DFT results

Q: What does MACE-MPA-0 (machine-learned potential) give for a neutral O interstitial in Li2TaNbO6 (R3) (40-atom cell, from the pure elements)?
A: The defect formation energy is 1.73 eV.

Task: estimate the PBEsol result for the (100) surface of MgScSe2I (I-4m2) (6.4 Å film).
Answer: surface formation energy 0.43 J m-2

Q: What does PBE give for the (110) surface of Rb2ClBr (P4/mmm) (14.5 Å film)?
A: The mean nearest-neighbor separation is 3.467 Å, the slab thickness between the outermost nuclei is 11.84 Å and the minimum atomic pair distance r_min is 3.375 Å.

Task: estimate the PBE+D3(BJ) result for Mo4S3Te5 (Pm).
Answer: formation energy -0.44 eV atom⁻¹

Task: estimate the PBEsol result for the (100) surface of SrPd2Ge2 (I4/mmm) (4.4 Å film).
Answer: surface formation energy 1.02 J m-2

Q: What does LDA give for Zn replacing Al in Sc2AlN3 (P2_1/m) (1 in every 4 substituted)?
A: The theoretical max. energy gap near E_F is 0.403 eV and the theoretical energy gap between occupied and unoccupied states is 0.000 eV.

Q: What does HSE06@PBE give for the (11-20) wurtzite GaAs surface (P6_3mc) (4.1 Å thin film)?
A: The electron affinity (EA) is 3.45 eV.
As measured, GaAs (F-43m) has an electron affinity of 4.05 eV.

Task: estimate the PET-MAD-S 1.6 (machine-learned potential) result for ZnAg (C2/m).
Answer: mean atomic volume 15.6 Å3/atom
In the lab, ZnAg (Pm-3m) shows a volume of 15.72 Å³/atom (diffraction).

Q: What does r²SCAN+rVV10 give for In replacing Bi (site 1 of 2) in PtBiSb (R3) (doped with 25% indium)?
A: The average DOS within approximately ±0.4 eV of the Fermi level is 0.416 states/eV per atom.

Q: What does rVV10 give for Ge2SSe (P21/m) (remark: doubtful)?
A: The effective mass of electrons is 0.26 mₑ.

Q: What does PBE give for Sr4Zr3TiO12 (Im-3m) (remark: doubtful: the cell and its end members may not have kept one structure)?
A: The mixing enthalpy with respect to Pm-3m SrTiO3 and Pm-3m SrZrO3 is 12.08 meV atom⁻¹.

Q: What does PBE give for the neutral In vacancy in 2H-CuInO2 (P6_3/mmc) (cell size N_atoms = 32)?
A: The net spin magnetic moment per cell is 2.998 μB and the maximum local spin moment is 0.225 μB.